Simulation summary

| crystal | space group | case | method | result | measured |
|---|---|---|---|---|---|
| post-perovskite magnesium metagermanate | - | - | DFT (PBEsol) | highest phonon frequency at q = 0 for the cell used in the calculation 725.3 1/cm | - |
| Fr₂Li₃I₅ | No. 12 | - | r2SCAN+D3(BJ)-ATM | heat of formation -1.7 eV atom⁻¹ | - |
| Ag₈B₃C | No. 221 | - | DFT (r2SCAN) | heat of formation 1.0 eV atom⁻¹ | - |
| Sn₂PbSi | No. 122 | - | DFT (LDA) | B0 51 GPa | - |
| Cd₂YPO₆ | No. 148 | - | vdW-DF-cx | atomic volume 11 Å³ per atom | - |
| TaNbGe₂Si₂ | No. 12 | - | r2SCAN+SOC | atomic volume 15 Å³ per atom | - |
| zinc-blende indium(III) antimonide | - | - | DFT (r2SCAN) | lattice parameter a 6.556 Å; ρ 5.576 g cm⁻³; mean nearest-neighbour (NN) spacing 2.839 Å; mean separation ⟨d⟩ between antimony and its 4 closest neighbors 2.839 Å | a = 6.48 Å (300 K), density 5774 kg/m³, or 5.774 g/cm³ (zincblende, 300 K) |
| KLiSe | No. 129 | at 1.5 GPa | PET-OMat-S+D3(BJ) (machine-learned potential) | atomic volume 22 Å³ per atom | KLiSe (P4/nmm) at ambient pressure: volume 24.62 Å³/atom (diffraction) |
| Ta₆MoRh | No. 65 | - | r2SCAN-L | heat of formation -0.2 eV atom⁻¹ | - |
| TaIr | Pnma | - | PET-OMat-S (machine-learned potential) | B0 246 GPa | - |
| PtCuAl₂ | No. 187 | - | r2SCAN+rVV10 | heat of formation -0.4 eV atom⁻¹ | - |
| MnFeNiGa | No. 216 | at 10 GPa | DFT (LDA) | net spin moment 1.0 μB per atom | MnFeNiGa (F-43m) at ambient pressure: saturation moment per atom 0.8625 μB (5 K, SQUID magnetometry) |